Computed values

| Compound | Space group | Method | Result | expt. |
|---|---|---|---|---|
| monoclinic AlCl₄ | No. 12 | r²SCAN+rVV10 | effective hole mass m_h parallel to [101̄] 3.9 m_e; effective mass of holes at an angle of 24° to [101] 38 m_e | - |
| tetragonal BiMnCrO₆ | No. 102 | r²SCAN+U shifted to the HSE06 gap | refractive index perpendicular to the c axis at 589 nm 2.82; refractive index along the c axis at 589 nm 2.93 | - |
| HfRhSn | F-43m | r²SCAN | plasma energy 3.92 eV; Fermi-surface rms average of v_F 3.26 ×10⁵ m/s; ρ_0λ product 11.4 ×10⁻¹⁶ Ω m² | - |
| InSn3Cl7 | C2/m | r²SCAN+SOC | spin splitting ΔE_VB 0.00 meV; valence-band spin-splitting coefficient α 0.00 eV Å; spin-splitting energy ΔE (CB) 0.00 meV; conduction-band spin-splitting coefficient α 0.00 eV Å | - |
| tetragonal Sc₃RuGa₂ | No. 123 | r²SCAN | interband ε_2 at 3 eV 17; interband ε_2 at 5 eV 9.5 | - |
| rhombohedral BaNi₂(PO₄)₂ | No. 148 | r²SCAN+U | largest local spin moment inside an integration sphere 1.72 μ_B | ordered moment 2 μB (for Ni, 4.2 K, neutron diffraction) |
| rhombohedral SrNi₂P | No. 166 | r²SCAN | volume 17.3 Å^3/atom | - |
| tetragonal KPuSnCl₆ | No. 102 | r²SCAN+U | VBM offset between the two spin channels 0.60 eV; onset of opposite-spin states above the bottom of the conduction band 1.52 eV | - |
| orthorhombic Ce₃HfO₇ | No. 63 | r²SCAN+U | ρλ along the worst axis 367 ×10⁻¹⁶ Ω m²; spin polarization of the current 100 % | - |
| hexagonal VRhP | No. 189 | r²SCAN+SOC | magnetocrystalline anisotropy constant 0.22 MJ/m³; magnetocrystalline energy 0.055 meV per magnetic atom | - |
| orthorhombic RbPdRhF₆ | No. 74 | r²SCAN | E_above_hull 12 meV atom⁻¹; cohesive energy (E_coh) 3.71 eV per atom; density 4.61 g/cm3 | - |
| hexagonal Sc₃PtCu₂In₃ | No. 189 | r²SCAN | formation enthalpy -0.60 eV per atom | - |